Simulation summary

Compound & Symmetry & Case & Functional & Remark & Atomic volume [A^3/atom] & experiment \\
\hline
Mn$_4$Te$_3$Se & Pm$\bar{3}$m & - & PBEsol & not the ground state & 21.2 & - \\
Ti$_8$CN$_3$ & P2/m & at 6 GPa & r2SCAN & - & 12.2 & - \\
Ta2Se5 & Cmmm & at 0.5 GPa & PBE & - & 28.5 & - \\
WCr$_2$B$_3$ & Cmcm & - & SevenNet-0 (machine-learned potential) & - & 9.2 & - \\
bismuth & I4$_1$/amd & - & vdW-DF & - & 36.7 & Bi (R-3m): volume 35.38 Å³/atom (diffraction) \\
Ge$_3$SiO$_8$ & Immm & - & PBE & - & 9.3 & - \\
Nb$_3$Ir & Pm$\bar{3}$n & - & PET-MAD-S 1.6 (machine-learned potential) & - & 17.1 & volume 16.92 Å³/atom (diffraction) \\
RuCoNiSi$_6$ & P3m1 & -2.25% strain applied along the [0001] axis & PET-OMat-S (machine-learned potential) & - & 13.7 & - \\
GeSe2 & Ibam & - & MACE-MPA-0+D3(BJ) (machine-learned potential) & - & 29.0 & - \\
silicon & - & at 3 GPa & GFN1-xTB (tight binding) & - & 21.3 & Si (Fd-3m) at ambient pressure: volume 20.02 Å³/atom (diffraction) \\
Ag$_2$Cu$_2$Al & I4mm & - & PBEsol & - & 14.1 & - \\
FeCoNi$_2$B$_4$ & Pm & - & SevenNet-l3i5 (machine-learned potential) & - & 8.0 & - \\
PbSnSTe & C2/m & +0.5% strain applied along the [010] axis & LDA & - & 27.3 & - \\
Sn$_2$Si$_4$C$_5$Ge & Pm & +2.4% strain applied along the [100] axis & MS2 & - & 13.3 & - \\
VW$_3$Se$_4$Te$_4$ & P3m1 & - & rVV10 & - & 23.9 & - \\
PdRuSi$_2$ & P2$_1$/m & ε$_{biax}$ = +1% in the (001) plane & PBE & - & 14.4 & - \\
HfZr$_3$S$_8$ & C2/m & - & SevenNet-l3i5 (machine-learned potential) & doubtful: it relaxed to a cell whose proportions differ from the given one's by over 8% & 20.4 & - \\
PbAl$_2$TiO$_6$ & P4/mmm & - & r2SCAN & - & 10.0 & - \\
CrTiCN & Cm & - & r2SCAN & - & 9.4 & - \\
Al$_5$InAs$_3$P$_3$ & P1 & +3.6% strain applied along the [100] axis & GFN1-xTB (tight binding) & - & 22.5 & - \\
Mg$_7$V & I4/mmm & ε$_{biax}$ = +1.2% in the (110) plane & PET-OMat-S (machine-learned potential) & doubtful & 21.6 & - \\
Ga2AlSb3 & I-4m2 & - & PBE & - & 30.5 & - \\
SiC & P-6m2 & - & SevenNet-l3i5 (machine-learned potential) & - & 8.3 & SiC (R3m): volume 10.35 Å³/atom (diffraction) \\
PZT 50/50 & P4mm & -1% strain applied along the [110] axis & SCAN & - & 13.5 & - \\
sodium lanthanum titanate & I$\bar{4}$2m & -0.75% strain applied along the [001] axis & PBEsol & - & 11.4 & - \\
Al6N3PAs2 & Cm & -4.5% uniaxial strain along [001] & PBEsol & - & 15.0 & - \\
purple plague (AuAl$_2$) & Fm$\bar{3}$m & at 10 GPa & PBEsol & - & 16.8 & AuAl2 (Fm-3m) at ambient pressure: volume 18.00 Å³/atom (diffraction) \\
KSrIn$_3$P$_4$ & P$\bar{4}$3m & - & r²SCAN+D3(BJ) & - & 29.6 & - \\
InGaTe$_2$ & P6$_3$mc & - & r²SCAN+rVV10 & - & 33.1 & - \\
Zn3SSeTe & P3m1 & +1.5% biaxial strain in the (11-20) plane & PBE & - & 24.7 & - \\
WTiO4 & Cmmm & -1% uniaxial strain along [001] & PBEsol & - & 10.7 & - \\
Ba2SnTiO6 & P4/mmm & - & PET-MAD-S 1.6 (machine-learned potential) & - & 13.5 & - \\